DFT results

In2AsP (space group P-4m2) by DD-r²SCANH with spin-orbit coupling -> computed band gap 0.9 eV
B4ReU (010) surface (space group Pbam) by r²SCAN+rVV10 -> work function 4.0 eV
AgNbO3 (space group C2/m) by DFT (r2SCAN) -> volume 14 Å³/atom; vs measured: AgNbO3 (Pbcm): volume 12.15 Å³/atom (292 K, diffraction)
N2ScZr2 (105) surface (space group Immm) by DFT (r2SCAN) -> surface energy 1.7 J/m2
Co3In2O8 (space group C2/m) by r²SCAN+U -> net magnetic moment 0.0 μB/atom
InTe (11-20) surface (space group R3m) by r²SCAN+rVV10 -> surface energy 0.6 J/m2
rock-salt NZr (space group Fm-3m) by r²SCANh -> density 7.29 g/cm³, energy above competing phases 29 meV/atom; vs measured: density 7.32 g/cm³ (cubic, 293 K)
O16PdZn15 (space group P1) by DFT (r2SCAN) (remark: the magnetic order is undecided) -> net magnetic moment 0.1 μB/atom
Ba3O4Zn (space group Pnma) by r²SCAN+rVV10 -> volume 17 Å³/atom
Pt3Tb4Zn (210) surface (space group Pm), slab: large by RPBE -> adsorption energy of O by RPBE -1.96 eV, adsorption energy of CO by RPBE -1.08 eV, adsorption energy of O less that of CO by RPBE -0.884 eV
TeZn (space group P6422) by r²SCAN+rVV10 -> density 6.29 g/cm³, energy above competing phases 141 meV/atom, cohesive energy 2.49 eV/atom; vs measured: TeZn (F-43m): cohesive energy 2.4 eV per atom; TeZn (cubic, F-43m): density 5.72 g/cm³ (298 K)
C15 HfW2 by DFT (r2SCAN) -> bulk modulus 231 GPa
ordered ZnSe0.8S0.2 (space group I-4m2) by evGW0 -> computed band gap 3.0 eV; vs measured: ZnSe0.8S0.2 (P63mc): band gap 2.84 eV (nanostructure, UV-vis absorption edge)
Al4CaNi (001) surface (space group Pmma) by DFT (r2SCAN) -> adsorption energy of H by r2SCAN -0.74 eV, adsorption energy of NH2 by r2SCAN -1.31 eV, adsorption energy of H less that of NH2 by r2SCAN 0.57 eV
aragonite-type BaCO3 by DFT (r2SCAN) -> volume 15 Å³/atom; vs measured: volume 15.19 Å³/atom (diffraction)
Hf7N16Sr8V (space group C2/m) by DFT (PBEsol) -> computed band gap 0.0 eV
CuRu4Ta3 (100) surface (space group Im-3m) by DFT (r2SCAN) -> work function 3.4 eV
InAsSe3 (space group R3m) by r²SCAN+rVV10 -> volume 24 Å³/atom
MoPt15B16 (space group Cm) by DFT (r2SCAN) -> density 14.33 g/cm³, energy above competing phases 64 meV/atom, cohesive energy 6.11 eV/atom, states at Fermi level 0.26 per eV per atom
VMo5B4 (space group P4/m) by DFT (r2SCAN) -> formation energy -0.5 eV/atom
CuFe47Ge16 (space group I4/mmm) by DFT (r2SCAN) -> formation energy -0.1 eV/atom
Zr2S (space group P63/mmc) by DFT (r2SCAN) -> bulk modulus 125 GPa
CuSb3Ti2 (space group P-4m2) by r²SCAN+rVV10 -> volume 20 Å³/atom; vs measured: volume 22.18 Å³/atom (diffraction)
Nb2Ru3Sn2 (11-20) surface (space group R3m) by learned potential, on a structure that it relaxed and DFT didn't -> adsorption energy of CO by a learned potential, on a structure that it relaxed and DFT didn't -2.26 eV